| compound | symmetry | case | method | remark | calculated largest gap near E_F [eV] | calculated E_gap (HOMO-LUMO) [eV] | experiment |
|---|---|---|---|---|---|---|---|
| rhombohedral PbSnSTe | R3m | - | r²SCAN0 | - | 1.567 | 1.567 | - |
| β-trigermanium tetranitride | P63/m | - | HSE06 | - | 3.522 | 3.522 | - |
| CsZnBP2O8 | P-1 | As substituting for P (site 2 of 2), 1 in 4 | HSE06@PBE | - | 6.604 | 6.604 | - |
| rock-salt PbTe | Fm-3m | P substituting for Te, 1 in 16 | PBEsol | - | 0.507 | 0.000 | undoped PbTe (rock salt, Fm-3m): band gap = 0.32 eV (300 K, earlier experiment) |
| monoclinic ordered Sc0.75Al0.25N | C2/m | - | r2SCAN | - | 0.698 | 0.698 | - |
| In2SeS | R3m | neutral Se-on-S antisite, 28-atom cell | HSE06@PBE | - | 1.121 | 1.121 | - |
| rhombohedral chromic fluoride | R-3c | Ti incorporated on the Cr sublattice, 1 in 8 | vdW-DF-C09 | - | 0.884 | 0.000 | - |
| orthorhombic Ca3SiO | Imma | neutral Si vacancy, 30-atom cell | PBEsol | doubtful: the moment doesn't fit the electron count, so bands are partly filled on this k-mesh | 0.479 | 0.000 | undoped Ca3SiO (Imma): band gap = 0.87 eV (powder, diffuse reflectance) |
| monoclinic zinc monosulfide | Cm | Cd incorporated on the Zn sublattice (site 2 of 5), 1 in 15 | HSE06@PBE | - | 3.273 | 3.273 | undoped ZnS (β, zincblende, F-43m): band gap = 3.84 eV |
| tetragonal Na2La2Si3O10 | I4/mmm | - | PBEsol | - | 2.760 | 2.760 | - |
| Ge5Si7 | P1 | - | r2SCAN | - | 0.776 | 0.776 | - |
| orthorhombic MgZn2O3 | Immm | - | PBE+D3(BJ) | - | 1.779 | 1.779 | MgZn2O3 (alloy, P63mc): band gap = 3.99 eV (film, optical transmission) |
| orthorhombic InAl2N3 | Cmc21 | Ge incorporated on the Al sublattice (site 2 of 2), 1 in 8 | r2SCAN | - | 1.491 | 0.000 | - |
| KCrO2 | C2/m | neutral H interstitial, 32-atom cell | PBE | - | 0.859 | 0.859 | - |
| trigonal ordered CdS0.5Se0.5 | P3m1 | - | HSE06 | - | 1.679 | 1.679 | - |
| tetragonal ordered Hf0.5Zr0.5SiO4 | I-4 | neutral Zr vacancy, 60-atom cell | LDA | - | 3.714 | 0.060 | - |